First-principles data

## Ca2Ni (I4/mcm)
DFT-PBEsol results
lowest zone-center optical phonon frequency (negative if imaginary): -94.58 cm^-1

## MoAu3Zn2 (P4/mmm)
DFT-PBEsol results
resistivity–mean free path product in the basal plane: 7.771 10⁻¹⁶ Ω m²
out-of-plane (c-axis) ρλ product: 20.68 10⁻¹⁶ Ω m²
Poisson's ratio (Hill): 0.372
vL (polycrystal): 4.015 km s⁻¹
polycrystalline shear wave velocity: 1.815 km s⁻¹
ΘD (elastic): 244.5 K

## NiHf (P21/m)
vdW-DF-cx results
enthalpy of formation: -0.53 eV/atom
experiment: NiHf (Cmcm): formation enthalpy = -96.6 kJ/mol (298 K, direct synthesis calorimetry)

## ScAl2N3 (I-4m2)
RS-DDH results
theoretical min. direct gap: 3.884 eV

## YNi (Cmcm)
r²SCAN+rVV10 results
V/N: 19.9 Å³ per atom
experiment: YNi (Pnma): volume = 20.34 Å³/atom (diffraction)

## Al5B2P2Sb5 (R3m), on the lattice of Al5B2P2As5
DFT-PBEsol results
theoretical band gap: 0.00 eV

## chalcopyrite MgSiAs2 (I-42d), -1.5% biaxial strain in the (001) plane
DFT-HSE06 results
lowest zone-center optical phonon frequency (negative if imaginary): 81.19 cm^-1

## SiGe (P-6m2)
CAM-B3LYP results
theoretical band gap: 3.50 eV
experiment: Si0.5Ge0.5 (alloy, amorphous): optical gap = 1.45 eV (film, hydrogenated a-Si,Ge:H, about 50 at.% Ge, glow discharge, Tauc plot)

## platinum monoboride (PtB) (Pnma)
TM results
enthalpy of formation: -0.02 eV/atom

## Sn3GeO6 (R3)
DFT-HSE06 results
remark: doubtful: it includes the strain energy of another functional's geometry
enthalpy of mixing ΔH_mix from the R-3 end members Sn2O3 and Ge2O3: 45.70 meV/atom

## TaNi (P4/nmm), (001) in-plane biaxial strain of +1.5%
PBEsol+DMFT results
theoretical band gap: 0.00 eV

## dibarium diphosphate (Ba2P2O7) (C2/m), at the lattice parameters of Sr2P2O7
DFT-PBEsol results
theoretical min. direct gap: 5.087 eV

## Zr5Mo2 (I4/mmm)
DFT-PBEsol results
remark: without LO-TO splitting
top zone-centre optical mode: 208 cm^-1

## AgGa2AsS2 (I-4m2)
DFT-PBEsol results
V/N: 21.6 Å³ per atom

## Pd2SO (Fmmm)
DFT-r2SCAN results
vL (polycrystal): 4.878 km s⁻¹
polycrystalline shear wave velocity: 1.877 km s⁻¹
ΘD (elastic): 254.4 K

## black phosphorus (Cmce)
r²SCAN+D3(BJ) results
a-axis lattice constant: 3.296 Å
cell parameter along the b axis: 10.61 Å
cell length c: 4.443 Å
D_calc: 2.648 g/cm3
mean NN distance: 2.208 Å
shortest P nearest-neighbour distance: 2.208 Å
experiment: a = 3.313, b = 4.374, c = 10.47 Å (orthorhombic black phosphorus, on the paper's own axes), density = 2.69 g/cm³ (orthorhombic black)

## Cs2HfCl4Br2 (C2/m), +2% biaxial strain in the (100) plane
DFT-HSE06 results
theoretical min. direct gap: 5.009 eV

## SrLaSbS (R3m)
DFT-PBEsol results
V/N: 30.5 Å³ per atom

## Hf2ZrTa3Fe6 (Cmmm)
PBEsol+DMFT results
theoretical band gap: 0.00 eV

## Cs2SrSn2SeS3 (Cm)
DFT-PBEsol results
enthalpy of formation: -1.14 eV/atom

## TaRuCoZn (F-43m)
DFT-r2SCAN results
enthalpy of formation: -0.29 eV/atom

## CaZnSn (F-43m)
HSE12 results
electronic DOS in a window of about ±0.2 eV centered on the Fermi energy: 0.072 states/eV per atom
Hill-averaged shear modulus GH: 33.85 GPa
VRH Young's modulus: 82.25 GPa
C11: 97.51 GPa
C12: 23.40 GPa
C44: 31.86 GPa

## TaCo2In (Fm-3m)
DFT-PBEsol results
remark: without LO-TO splitting
top zone-centre optical mode: 217 cm^-1

## MoNi2Ru (P4/mmm)
DFT-PBEsol results
remark: without LO-TO splitting
top zone-centre optical mode: 251 cm^-1